Simulation summary

Calculations on ZnInAsSe in R3m, rhombohedral with r²SCAN+rVV10 yield a magnetic moment of 0.00 μB per atom.

With DFT-PBEsol, we obtain for MgTi in Cmme, orthorhombic a magnetic moment of 0.00 μB per atom.

With DFT (r2SCAN), we obtain for the (1 5 1) facet of Ca3Au2Bi2 in Cmmm, orthorhombic a surface energy of 0.62 J/m².

Calculations on ZnAl4As4Se in R3m, rhombohedral with r²SCAN+rVV10 yield a density-of-states mass of the electrons of 0.84 mₑ, a density-of-states mass of the holes of 1.79 mₑ, an electrons' least distance to the next band, among the states near their edge of 0.51 eV, an electron mass in the lightest direction of 0.32 mₑ, an electron mass in the heaviest direction of 0.48 mₑ and a distance from the electrons' edge to the other spin's of 0.00 eV.

With DFT (r2SCAN), we obtain for Sc4C in Pm-3m (no spin) a formation energy of -0.18 eV per atom.

With DFT (r2SCAN), we obtain for Y4ThN5 in C2/m, monoclinic a mean surface energy of the equilibrium shape of 1.124 J/m², a flatness of the equilibrium shape of 1, an elongation of the equilibrium shape of 1.05, a sphericity of the equilibrium shape of 0.81 and a formation energy of a 5 nm particle of -1.755 eV per atom.

Calculations on the (0 1 0) facet of Li5Cu7 in C2/m, monoclinic with the study of adsorption in HSE06 (starting from r²SCAN's structures) yield an adsorption energy of S by HSE06 of -2.42 eV.

With DFT (r2SCAN), we obtain for the (2 2 1) facet of Er3InS6 in Cmc21, orthorhombic a surface energy of 0.60 J/m².

Calculations on BeTe in F-43m with derived from a search for surface states (r²SCAN) yield a share of the crystal's semilocal gap that the face keeps of 84 %.

With PBE0, we obtain for Mg2MnWO6 in R3, rhombohedral a largest atomic moment of 4.11 μB, a magnetisation of 0.00 T and a lead of parallel spins over the best other order of -5 meV per magnetic atom.

With DFT (r2SCAN), we obtain for the (2 1 0) facet of ScNb2Si2 in P4/mbm, tetragonal a work function of 4.00 eV.

Calculations on Cu2GaAlSe2S2 in C2, monoclinic with DFT (r2SCAN) yield a density of 4.63 g/cm³, an energy above competing phases of 31 meV/atom and a cohesive energy of 3.89 eV/atom.

Calculations on Cs10NbAsS8Cl4 in Imm2, orthorhombic with HSEsol yield a calculated band gap with spin-orbit coupling of 3.55 eV, a density of 3.35 g/cm³ and an energy above competing phases of 51 meV/atom.

Calculations on the (010) surface of VCr2C in Cmcm (no spin) with DFT (r2SCAN) yield a surface energy of 2.96 J/m².

With hybrid DFT (HSE06), we obtain for BaLa2ZnO5 in I4/mcm, tetragonal a formation energy of -2.89 eV per atom.

With r²SCAN+U, we obtain for Li3V5O10 in P-1, triclinic a magnetic moment of 0.00 μB per atom.

With r²SCAN+rVV10, we obtain for CsMn(SCN)3 in P21/c a bulk modulus of 17 GPa.

Calculations on Ca8Cr7SbF40 in P-1 with r²SCAN+U yield a shear modulus of 31 GPa and a Young's modulus of 78 GPa.

Calculations on Au3SbSe2S2 in C2, monoclinic with r²SCAN+rVV10 yield a formation energy of 0.02 eV per atom.

Calculations on the (101) surface of MnPd7Ge2 in I4/mmm with DFT (r2SCAN) yield a work function of 4.54 eV.

Calculations on Gd3InO6 in R-3 with r²SCAN+rVV10 yield a largest atomic moment of 6.84 μB, a magnetisation of 0.00 T and a lead of parallel spins over the best other order of -4 meV per magnetic atom.

Calculations on a neutral vacancy on the S sublattice (VS) in RbBiS2 in R-3m, rhombohedral with r²SCAN+rVV10 yield a change of the net moment by a vacancy of 0.00 μB.

With hybrid DFT (HSE06), we obtain for Ba2Ti11O24 in P1, triclinic a magnetic moment of 0.00 μB per atom.

With DFT (r2SCAN), we obtain for PdAu in Pmma, orthorhombic (no spin) a volume of 16.2 Å³ per atom.

Calculations on Cu2GaAlO4 in P2/m, monoclinic with r²SCAN+rVV10 yield a magnetic moment of 0.00 μB per atom.

With DFT (r2SCAN), we obtain for cubic BaF2 in Fm-3m (no spin) a volume of 19.8 Å³ per atom. In experiments on BaF2 (Fm-3m), the volume is 19.86 Å³/atom (diffraction).

Calculations on Ir2ZrIn in I4/mmm, tetragonal with DFT (r2SCAN) yield a bulk modulus of 211 GPa.

Calculations on the (010) surface of Zr6ON2 in Pnnm with DFT (r2SCAN) yield a work function of 3.30 eV.

Calculations on Sc10C3Bi4 in I4/mmm, tetragonal with DFT (r2SCAN) yield a formation energy of -0.79 eV per atom.

With DFT (r2SCAN), we obtain for the (30-31) surface of WC-type MoN in P-6m2 a surface energy of 1.84 J/m².

Calculations on the (02-21) facet of Nb4Ru in R-3m, rhombohedral with DFT (r2SCAN) yield a surface energy of 2.72 J/m².

With DFT (r2SCAN), we obtain for Sr2Co2I in P63/mmc, hexagonal a calculated band gap of 0.00 eV.